Computed values

Li3TeO4H (space group P21/m) by r2SCAN+rVV10 -> volume 11.3 Å³/atom; vs measured: volume = 11.85 Å³/atom (293 K, diffraction)
CuYTe2 (space group P3m1) by r²SCAN -> total magnetic moment per atom 0.00 μB/atom
3C-SiC(111) (C face, coverage θ_CN = θ_H = θ_SiH3 = 1/3, strain +2.6%) by GGA-PBEsol (remark: counted from the hydrogen-terminated face) -> induced surface stress -0.719 N/m
Sr3AsN (space group Pm-3m), (100) facet by r2SCAN+rVV10 (remark: may be polar) -> surface energy γ 0.91 J m-2
Al4CoTc (space group P4/mmm) by r²SCAN -> density ρ 5.41 g/cc, E_compound − E_competing phases 74 meV atom⁻¹, cohesive energy of the solid 4.66 eV atom⁻¹, DOS(EF) 0.75 per eV per atom
Al2CuCa (space group Cmcm), (010) facet by r²SCAN (remark: on (010), nearest to Al) -> N2 dissociation barrier starting from the gas-phase molecule at the r2SCAN level 0.14 eV, Ea(N2* dissociation, r2SCAN) 0.84 eV, TS energy for N2 bond scission calculated with the r2SCAN meta-GGA 0.14 eV, r2SCAN dissociative adsorption energy of N2 (adjacent fragments) -0.49 eV
RaNiSi (space group Cmce) by r²SCAN -> volume 25.6 Å³/atom
trigonal BaSi2 (space group P-3m1), (01-11) surface by GGA-PBE -> surface energy γ 0.46 J m-2
La2C2Te (space group C2/m), (111) facet by r2SCAN+rVV10 -> surface energy γ 0.69 J m-2
PdAcGe3 (space group I4mm), hydrogen at an interstitial site by r²SCAN -> binding energy for single-H insertion -0.74 eV, ΔV on adding one H atom 5.0 Å3, ΔM_tot of the cell on adding one H atom 0.00 Bohr magnetons
orthorhombic perovskite ZrSrO3 (space group Pnma) by r2SCAN+rVV10 -> enthalpy of formation -3.54 eV atom⁻¹; vs measured: formation enthalpy = -422.6 kcal/mol (298 K)
dimer-reconstructed HO–Si(O)–O–Si–CCH surface (strain: +0.5%) by VASP (PBE, half hole) -> O 1s core-level shift -0.05 eV, Si(2p) core-electron binding energy shift at the right atom 1.40 eV
singly negative NV centre in zinc-blende SiC subjected to a lattice strain of (−1, −1, −1) percent by VASP (PBE, k-mesh) -> photon energy of the ZPL 0.9780 eV, Huang–Rhys S factor 1.31, Stark difference dipole along z 0.564 D
AlSb (Hg knock-on, strain −2.5%) by PBEsol Born-Oppenheimer dynamics with relativistic knock-on kinematics -> threshold electron beam energy for displacement damage 346 keV
dimer-reconstructed HO–Si(O)–O–Si–NH2 surface (strain: +1%) by VASP (PBE, half hole) -> N 1s core-level shift -0.36 eV, Si(2p) core-electron binding energy shift at the right atom 1.41 eV
negatively charged NV center in diamond with back-site germanium at a strain of (−0.5%, −0.5%, −0.5%) by r2SCAN energies of spin-polarised determinants -> E(S=0) − E(S=1) 0.21 eV
HgAs2O6 (space group P-31m), (10-11) surface by r2SCAN+rVV10 -> surface energy γ 0.98 J m-2
SnCuCoTi (space group F-43m) by r²SCAN -> calculated energy gap 0.13 eV
KAg (space group R-3m) by r2SCAN+rVV10 -> enthalpy of formation 0.10 eV atom⁻¹
LaCuOS (space group P4/nmm), Au on Cu's site by r2SCAN, against HSE06's band edges -> acceptor energy level EA measured from the top of the valence band 2.27 eV, depth of the defect's deepest level from the nearer band edge 0.62 eV
PtNiY2 (space group Fm-3m) by r²SCAN -> enthalpy of formation -0.80 eV atom⁻¹
crystal of GaAs with beryllium doping of 10^18.3 per cm³, thermally annealed at 575 °C following 575 °C growth at anion share 0.5 under hydrogen at 10^−0.5 bar by our DFT code (r2SCAN) -> log10 of the p-type carrier density in 1/cm³ 18.30, acceptor ionization energy 0.0202 eV, log10 of the solid solubility limit in atoms/cm³ 20.33, dopant supersaturation -0.754 eV
VBa2NaO5 (space group P21/m) by r²SCAN -> calculated smallest direct band-gap energy Eg,dir 2.19 eV
Tb3Ni4Cd2 (space group Immm), (001) surface by RPBE -> ΔE_H (RPBE) 0.06 eV, ΔE_CH3* (RPBE) 1.20 eV, relative adsorption energy Ead(H) − Ead(CH3) at the RPBE level -1.14 eV